Computed values

crystal; symmetry; system; functional; remark; result; measured
Sr2CuTeO6 (strontium copper tellurate); I4/mmm; with the lattice vectors of Ba2CuTeO6; DFT (PBE); -; magnetic moment 0.10 μB/atom; -
Li3Ti2Ir3B; R3m; -; DFT (PBEsol); -; volume 12.6 Å³/atom; -
MnZnTe2; R3m; -; MACE-MPA-0 (machine-learned potential); not the ground state; volume 31.4 Å³/atom; -
ordered Ga0.75Al0.25As; P3m1; uniaxial strain ε = +3.6% along [0001]; SevenNet-0+D3(BJ) (machine-learned potential); -; "energy relative to the unstrained cell 9.225 meV/atom; uniaxial stress, positive in tension 3.646 GPa"; -
NaBiS2 (sodium bismuth sulfide); R-3m; ε_biax = +2.25% in the (0001) plane, all other strains zero; revPBE; -; calculated band gap 1.42 eV; NaBiS2 (alloy, Fm-3m): band gap = 1.4 eV (nanostructure, optical absorption)
CsKSe; F-43m; -; PET-OMAD-S+D3(BJ) (machine-learned potential); -; "shear modulus (Hill average) 3.01 GPa; Young's modulus (Hill average) 8.55 GPa; elastic constant C11 25.02 GPa; elastic constant C12 14.01 GPa; elastic constant C44 1.96 GPa"; -
Li3BiTe3; R3c; -; DFT (PBEsol); -; "density 5.323 g/cm³; mean distance to the nearest neighbour 2.755 Å; lattice constant a 12.20 Å; lattice constant c 8.891 Å; mean distance from the Te site to its 5 nearest neighbours 2.800 Å"; -
NbTiAlC; P3m1; -; LAK; -; density of states within about 0.4 eV of the Fermi level 0.330 states/eV per atom; -